Computed values

Calculations on Mg<sub>3</sub>Cd<sub>3</sub>S<sub>2</sub>Se<sub>4</sub> (P3m1) (uniaxial [11-20] strain of -1%) with HSE yield a theoretical minimum direct band gap of 2.222 eV, a harmonic mean of the directional hole effective masses of 0.540 m₀, an elastic strain energy of 0.451 meV atom⁻¹ and a uniaxial normal stress (compression negative) of -0.491 GPa. Calculations on VHf<sub>2</sub>S<sub>2</sub>Se<sub>4</sub> (P-3m1) (uniaxial [0001] strain of +1.6%) with v2-sregTM yield a mean density of states in a window of roughly ±0.2 eV centred on E<sub>F</sub> of 0.230 states/eV per atom, a DOS spin polarization near E<sub>F</sub> of 81.22 % and a largest atomic spin magnetic moment of 1.265 μB. With G0W0+BSE, we obtain for C2N2 (Pbca) (+2% biaxial strain in the (001) plane) a binding energy of the first direct exciton of 4.095 eV, a first bright exciton energy E<sub>X</sub> of 6.530 eV and a BSE refractive index at 589 nm of 1.512. When C2N2 (Pbca) is measured, the refractive index is 1.462 (film, at 670 nm, 100 K, two-laser interferometry). Calculations on MoPb<sub>3</sub>O<sub>6</sub> (C2/m) ((001) biaxial strain, ε = -1%) with r²SCAN yield a harmonic mean of the directional hole effective masses of 0.580 m₀, a median optical transition energy of 4.634 eV, an elastic strain energy of 1.395 meV atom⁻¹ and a mean in-plane normal stress in the tension-positive convention of -1.315 GPa. With GGA-PBEsol, we obtain for V<sub>3</sub>Ta<sub>3</sub>N<sub>10</sub> (Amm2) ((001) biaxial strain, ε = +0.5%) an electron band mass of 0.51 m₀. Calculations on Ti2Al2C3 (C2/m) with MACE-MPA-0 (machine-learned potential) yield a Hill-averaged shear modulus G<sub>H</sub> of 103.7 GPa, a VRH Young's modulus of 253.4 GPa, a Hill-averaged Poisson ratio of 0.222, a polycrystalline longitudinal elastic wave velocity v<sub>l</sub> of 8.708 km/s, a shear sound speed (polycrystalline) of 5.204 km/s and a θ<sub>D</sub> from the mean sound velocity of 759.4 K. With GGA-PBEsol, we obtain for SbGa<sub>3</sub>Se<sub>4</sub>Te<sub>2</sub> (Cm) (uniaxial [100] strain of +0.8%) (remark: doubtful) a harmonic mean of the directional hole effective masses of 0.578 m₀. With GGA-PBEsol, we obtain for Pd<sub>7</sub>Pt<sub>5</sub> (Cm) an average volume per atom of 14.7 Å³ per atom. With r²SCAN, we obtain for Rh8Ga (I4/mmm) a mass per unit volume of 11.91 g/cm³, an average distance from each atom to its closest neighbor of 2.678 Å, a lattice parameter a of 8.075 Å, a cell parameter along the c axis of 3.820 Å and a ⟨d<sub>NN</sub>⟩ (Rh site, 12-fold coordination) of 2.694 Å. Calculations on Zr<sub>2</sub>WMoS<sub>8</sub> (P3m1) with optB86b-vdW yield a theoretical VBM–CBM gap of 0.00 eV. With MACE-MPA-0 (machine-learned potential), we obtain for ordered Rb<sub>0.5</sub>K<sub>2.5</sub>As (P3m1) (remark: without LO-TO splitting) a highest phonon wavenumber at q = 0 (without LO–TO splitting) of 136 cm^-1. Calculations on Pb2CdBr6 (P-31m) (-1.5% uniaxial strain along [11-20], other dimensions held) with HSE yield a theoretical minimum direct band gap of 3.635 eV. Calculations on CsRb4CuSb2 (R-3m) (+2.25% shear strain between [0001] and [1-100]) with r²SCAN yield a theoretical minimum direct band gap of 1.523 eV. Calculations on NbHf<sub>4</sub>N<sub>4</sub> (I4/m) with GGA-PBEsol yield a heat of formation of -1.74 eV atom⁻¹. With r2SCAN+rVV10, we obtain for W<sub>2</sub>NbS<sub>4</sub>Se<sub>2</sub> (P-3m1) an average volume per atom of 19.4 Å³ per atom. Calculations on Ag<sub>6</sub>CaGe<sub>2</sub> (P4/mmm) ((001) biaxial strain, ε = +1%) with HSE12s yield an average volume per atom of 19.8 Å³ per atom.